First-principles data

According to r2SCAN, Sc2BiSe (P6_3/mmc, No. 194) has an atomic volume of 23.6 A^3/atom.
In experiments on ZnCN2 (I-42d), the volume is 13.16 Å³/atom (293 K, diffraction). At the r2SCAN level, zinc carbodiimide (ZnCN2) (R-3m, No. 166) shows an atomic volume of 10.6 A^3/atom.
At the r2SCAN level, K4Nb3O10 (I4/mmm, No. 139) shows an atomic volume of 14.0 A^3/atom.
At the r2SCAN level, Sc2RuRh (Fm-3m, No. 225) shows an atomic volume of 16.4 A^3/atom.
At the r2SCAN+rVV10 level, Bi3ScS6 (P2_1/m, No. 11) shows an atomic volume of 23.0 A^3/atom.
In the lab, RbPO3 (P21/c) shows a volume of 16.50 Å³/atom (diffraction). According to HSE06, rubidium polyphosphate (RbPO3) (Pnma, No. 62) has an atomic volume of 18.3 A^3/atom.
According to r2SCAN, AgMg2GaS4 (Pmn2_1, No. 31) has an atomic volume of 22.2 A^3/atom.
According to r2SCAN, RhAl5 (I4/mcm, No. 140) has an atomic volume of 16.4 A^3/atom.
At the r2SCAN+U level, Ag2CuTiO4 (P2/m, No. 10) shows an atomic volume of 12.6 A^3/atom.
According to r2SCAN, Sr3SnN3 (R-3) has an atomic volume of 21.0 A^3/atom.
At the r2SCAN+U level, CuTi2O5 (C2/c) shows an atomic volume of 10.6 A^3/atom.
According to r2SCAN, BaAu4Ga4 (P4_2/nmc, No. 137) has an atomic volume of 20.8 A^3/atom.
When Ca3Al2O6 (Pm-3m) is measured, the volume is 13.43 Å³/atom (diffraction). According to r2SCANh, C3A (Ca3Al2O6) (I4/mmm, No. 139) has an atomic volume of 11.4 A^3/atom.
Experimentally, Sr5Mn5O13 (P4/m) has a volume of 12.29 Å³/atom (293 K, diffraction). At the r2SCAN level, Sr5Mn5O13 (P4/m, No. 83) shows an atomic volume of 12.2 A^3/atom.
When ZnAs2 (P21/c) is measured, the volume is 23.29 Å³/atom (diffraction). At the r2SCAN level, ZnAs2 (P21/c) shows an atomic volume of 23.3 A^3/atom.
When Sb2Te3 (R-3m) is measured, the volume is 31.97 Å³/atom (302 K, diffraction). According to HSE06+D3, Sb2Te3 (Pnma) has an atomic volume of 30.5 A^3/atom.
According to r2SCAN, FeIr8 (I4/mmm) has an atomic volume of 14.0 A^3/atom.
As measured, YAl3(BO3)4 (R32) has a volume of 9.02 Å³/atom (diffraction). According to r2SCAN, YAB (yttrium aluminium borate) has an atomic volume of 9.0 A^3/atom.
At the r2SCAN level, HfTiN (Pmn2_1, No. 31) shows an atomic volume of 13.8 A^3/atom.
At the r2SCAN level, MgPd4Pt (Cmmm, No. 65) shows an atomic volume of 15.1 A^3/atom.
Measurements on Li2PtGa (F-43m) find a volume of 13.97 Å³/atom (diffraction). According to r2SCAN, Li2PtGa (F-43m, No. 216) has an atomic volume of 13.6 A^3/atom.
At the r2SCAN+rVV10 level, Ta5Ge2As (I4/mcm, No. 140) shows an atomic volume of 16.3 A^3/atom.
At the r2SCAN level, Rb2PtO2 (Immm) shows an atomic volume of 18.2 A^3/atom.
At the r2SCAN+rVV10 level, Nb2CAs MAX phase (P63/mmc) shows an atomic volume of 14.3 A^3/atom.
According to r2SCAN, Sr3CuZn2 (Pnma, No. 62) has an atomic volume of 30.5 A^3/atom.
Measurements on TiO(SO4) (Pnma) find a volume of 12.95 Å³/atom (298 K, diffraction). At the r2SCAN+rVV10 level, TiO(SO4) (C2/c) shows an atomic volume of 11.8 A^3/atom.
As measured, Sc2W3O12 (Pbcn) has a volume of 18.16 Å³/atom (300 K, diffraction). At the r2SCAN level, orthorhombic scandium tungstate shows an atomic volume of 18.4 A^3/atom.
Experiment gives Bi2Ga4O9 (Pbam) a volume of 11.52 Å³/atom (293 K, diffraction). According to r2SCAN, mullite-type Bi2Ga4O9 has an atomic volume of 13.0 A^3/atom.
At the r2SCAN level, Be2SnGeAs4 (I-4, No. 82) shows an atomic volume of 21.0 A^3/atom.
At the r2SCAN level, LaGaBiSb (C222_1, No. 20) shows an atomic volume of 29.1 A^3/atom.
At the r2SCAN level, Sc2InN (P6_3/mmc, No. 194) shows an atomic volume of 17.1 A^3/atom.
At the HSE06+D3 level, Na6WN4 (P42/nmc) shows an atomic volume of 13.6 A^3/atom.